Calculated properties

Crystal, Symmetry, System, Method, Remark, Result, measured
CoAuInBi, Pmn21, +3% shear strain between [001] and [010], PET-OMAD-S (machine-learned potential), -, strain-induced change in total energy 1.595 meV atom⁻¹; shear stress 0.861 GPa, -
NaAg3Li4S4, P-43m, +2% biaxial strain in the (001) plane, LDA, -, volume 18 Å³/atom, -
Ta4NbC5, R-3m, -, SevenNet-0 (machine-learned potential), without LO-TO splitting, ω_max(Γ) 611 1/cm, -
ordered Si0.5Ge2.5C, "P3m1, #156", -, MACE-MPA-0 (machine-learned potential), doubtful: it includes the strain energy of another functional's geometry, formation enthalpy 0.5 eV/atom, -
MgO, Fm-3m, -, WC, -, volume 10 Å³/atom, "volume = 9.34 Å³/atom (296 K, diffraction)"
Ni3Zn5O8, P3m1, -, PBE+U, -, volume 12 Å³/atom, -
niobium monophosphide, "I41md, #109", (001) plane strained biaxially by +0.5%, MACE-MPA-0 (machine-learned potential), -, volume 16 Å³/atom, -
SnSSe, "Cm, #8", (001) plane strained biaxially by -1.6%, HSE06@PBE, -, computed E_gap 1.4 eV, "SnSSe (alloy, P-3m1): band gap = 1.59 eV (nanostructure, diffuse reflectance)"
orthorhombic copper germanium selenide, -, -, r2SCAN, -, lattice constant a 3.986 Å; b-axis length 11.73 Å; length of lattice vector c 5.540 Å; mass density 5.600 g/cm³; mean NN distance 2.386 Å; smallest first-neighbour distance of germanium 2.375 Å, "a = 5.589, c = 5.485 Å (298 K, on the paper's own axes), density = 5.57 g/cm³"
ordered Ge0.75Sn0.25, "P3m1, #156", -, MACE-MPA-0 (machine-learned potential), without LO-TO splitting, ω_max(Γ) 246 1/cm, -
CsCl-type cobalt monoaluminide, -, +1.5% [001] uniaxial strain, WC, -, electronic density of states near the Fermi level (within about 0.2 eV) 0.416 states/eV per atom, -
Sn2BiKO6, "C2/m, #12", -, r2SCAN+D3(BJ), -, volume 18 Å³/atom, -